1. Ag2GeS2Te (Imm2), +1.5% shear strain between [001] and [100]: MS1 theoretical band gap 0.3 eV
2. PbB2ZrO6 (No. 148): GGA-PBEsol theoretical band gap 3.9 eV
3. RbMgCuTe2 (I-4m2): DFT-LDA theoretical band gap 1.3 eV
4. stannic sulfide (No. 166), +0.5% biaxial strain in the (10-10) plane: r2SCAN+rVV10 theoretical band gap 1.6 eV [measured: unstrained SnS2 (P-3m1): band gap 2.28 eV (single crystal, XPS and inverse photoemission)]